Computed values

Within PBEsol, ZnGeN2 (R-3m) (remark: without LO-TO splitting) is found to have a top zone-centre optical mode of 629 cm^-1. When ZnGeN2 (Pna21) is measured, the highest zone-centre phonon is 785.9 cm⁻¹ (single crystal, polarized micro-Raman).